First-principles data

Q: What does DFT (r2SCAN) give for potassium hexaboride (KB6) in Pm-3m?
A: The energy of formation is -0.08 eV/atom.

Q: What does TASK give for alpha-tin(II) tungstate?
A: The calculated excess of the least direct gap over the band gap in TASK is 0.04 eV.

Q: What does DFT (r2SCAN) give for Ba4Ga3Si in Pmm2?
A: The phonon-limited resistivity at 300 K along the best direction is 153.71 μΩ cm.

Task: estimate the r²SCAN+rVV10 result for ZnBe3Te4 in P-43m.
Answer: density 5.24 g/cm³, energy above competing phases 16 meV/atom and cohesive energy 3.37 eV/atom

Task: estimate the hybrid DFT (HSE06) result for sodium carbodiimide (Na2CN2) in C2/m.
Answer: calculated least direct gap 4.72 eV

Task: estimate the hybrid DFT (HSE06) result for K3NdSb2O6 in P-3 (temperature: 300).
Answer: lattice thermal conductivity in its best direction at 300 K by the Boltzmann equation in HSE06 1.27 W/(m K), mean lattice thermal conductivity with one isotope of each element at 300 K by the Boltzmann equation in HSE06 1.08 W/(m K), share of the heat-carrying phonons' scattering that is by four-phonon collisions at 300 K by the Boltzmann equation in HSE06 26.4 %, free path beyond which half of the heat is carried at 300 K by the Boltzmann equation in HSE06 5.7 nm, lattice thermal conductivity along a at 300 K by the Boltzmann equation in HSE06 1.27 W/(m K) and lattice thermal conductivity along b at 300 K by the Boltzmann equation in HSE06 1.27 W/(m K)

Task: estimate the DFT (r2SCAN) result for Sc4Se3S in R-3m.
Answer: density 4.73 g/cm³, energy above competing phases 41 meV/atom, cohesive energy 5.22 eV/atom and states at Fermi level 0.55 per eV per atom

Q: What does DFT (r2SCAN) give for the (11-23) face of Er2Fe3Al in R-3m?
A: The surface energy is 1.58 J/m2.

Q: What does DFT (r2SCAN) give for La4Bi2O in I4/mmm?
A: The energy of formation is -1.59 eV/atom.

Q: What does DFT (r2SCAN) give for ErFe6Sn4Ge2 in P6/mmm (remark: 4f levels left out)?
A: The calculated band gap is 0.00 eV.

Q: What does AMSET without the carriers' screening of phonons (r²SCAN's bands fitted to HSE06's, with spin-orbit coupling) give for Ga4GeSb2Te in I-42m?
A: The mobility of holes at 300 K by AMSET is 511 cm²/(V s), the peak power factor with holes at 300 K by AMSET is 20.7 μW/(cm K²), the Seebeck coefficient with 10¹⁹ holes per cm³ at 300 K by AMSET is 218 μV/K, the peak figure of merit with holes at 300 K for an assumed lattice is 0.41, the mobility of holes at 300 K by AMSET along the second-best axis is 521 cm²/(V s) and the rate at which polar phonons scatter holes in the pure crystal at 300 K is 9.3 per ps.

Q: What does hybrid DFT (HSE06) give for orthorhombic lanthanum gallium oxide in Pnma?
A: The calculated least direct gap is 5.56 eV, the calculated band gap with spin-orbit coupling is 5.45 eV, the density is 7.23 g/cm³ and the energy above competing phases is 14 meV/atom.
As measured, LaGaO3 (Pnma) has a band gap of 4.4 eV and a density of 7.208 g/cm³ (perovskite, from unit-cell volume).